Calculated properties

As measured, unstrained Ti (P63/mmc) has a volume of 17.64 Å³/atom (diffraction). omega-Ti (-1.5% uniaxial strain along [0001]) was studied in LDA, where its V/N equals 15.8 Å^3/atom.

Within r²SCAN, Nb₄Ta₃Hf (#123) is found to have a V/N of 18.5 Å^3/atom.

Within PBEsol, TaNb2Mo3 (P4/mmm) is found to have a V/N of 16.3 Å^3/atom.

Experimentally, ZrN (Fm-3m) has a volume of 11.99 Å³/atom (diffraction). Within PBEsol, rock-salt ZrN (Fm-3m) is found to have a V/N of 11.8 Å^3/atom.

BaYAuTe3 (P21/m) was studied in PET-OMAD-S (machine-learned potential), where its V/N equals 31.9 Å^3/atom.

Within SevenNet-0+D3(BJ) (machine-learned potential), PtSiS (#29) (at 5 GPa) is found to have a V/N of 15.6 Å^3/atom.

Experiment gives TaInSr2O6 (Fm-3m) a volume of 13.84 Å³/atom (diffraction). TaInSr₂O₆ (#225) was studied in r²SCAN, where its V/N equals 13.7 Å^3/atom.

Al₄Pt₂RhMo (#99) was studied in PET-OMat-S (machine-learned potential), where its V/N equals 14.5 Å^3/atom.

ScBa₂AsS₅O (#107) was studied in r²SCAN, where its V/N equals 21.8 Å^3/atom.

Within r²SCAN, IrHfLiGe (#216) is found to have a V/N of 15.0 Å^3/atom.

Within HSE06, SrZnC2O6 (R-3) (-0.75% biaxial strain in the (10-10) plane) is found to have a V/N of 11.6 Å^3/atom.

HgNaSbO₄ (#82) was studied in r²SCAN, where its V/N equals 18.3 Å^3/atom.

AlMoTi₄ (#123) was studied in HSE06, where its V/N equals 16.3 Å^3/atom.

Experiment gives CO2 (Pa-3) a volume of 14.82 Å³/atom (150 K, diffraction). CO2 (C2/c) was studied in LDA, where its V/N equals 12.2 Å^3/atom.

Within r²SCAN, Nb₂AlC₂ (#71) is found to have a V/N of 12.4 Å^3/atom.

Within PBEsol, Y₂Se₂S (#2) is found to have a V/N of 26.8 Å^3/atom.

Within HISS, Mn₅Si (#155) (remark: doubtful) is found to have a V/N of 16.8 Å^3/atom.

Within r²SCAN, BaNb2F6 (P-31m) is found to have a V/N of 15.1 Å^3/atom.

Within r²SCAN, InO (I4/mmm) (at 4 GPa) is found to have a V/N of 17.6 Å^3/atom.

As measured, unstrained AuScGe (P63mc) has a volume of 18.34 Å³/atom (diffraction). AuScGe (#216) (+1.6% uniaxial strain along [111]) was studied in r²SCAN, where its V/N equals 20.4 Å^3/atom.

Within PET-MAD-S 1.6 (machine-learned potential), Al₃CuNbTa (#160) (+2% uniaxial strain along [1-100]) is found to have a V/N of 15.1 Å^3/atom.

Within mBEEF, La₂Ge₂Se (#166) (at 6 GPa) is found to have a V/N of 23.9 Å^3/atom.

CoAl7 (Fm-3m) was studied in PBEsol, where its V/N equals 14.7 Å^3/atom.

Within optB88-vdW, Zr₆CSb (#148) is found to have a V/N of 20.9 Å^3/atom.

Within PBEsol, CuCa₅ (#123) is found to have a V/N of 33.4 Å^3/atom.

Experimentally, Sn2Ta (Fddd) has a volume of 22.04 Å³/atom (diffraction). Sn₂Ta (#140) was studied in PET-OMat-S (machine-learned potential), where its V/N equals 22.9 Å^3/atom.

Within MACE-MPA-0 (machine-learned potential), Ba2CuO3 (Immm) (+0.75% biaxial strain in the (001) plane) is found to have a V/N of 17.7 Å^3/atom.

AlGa₂N₃ (#44) (+2% biaxial strain in the (001) plane) was studied in PBEsol, where its V/N equals 11.3 Å^3/atom.

AgCu2Zn4 (I4/mmm) was studied in r²SCAN, where its V/N equals 14.0 Å^3/atom.

Sn₂Si₂CGe₃ (#38) (at 2 GPa) was studied in PBEsol, where its V/N equals 20.7 Å^3/atom.

Within HSE12s, SnAg₅ (#155) (+3.6% biaxial strain in the (10-10) plane) is found to have a V/N of 19.4 Å^3/atom.

Within r²SCAN, YRuIr (Imma) is found to have a V/N of 17.7 Å^3/atom.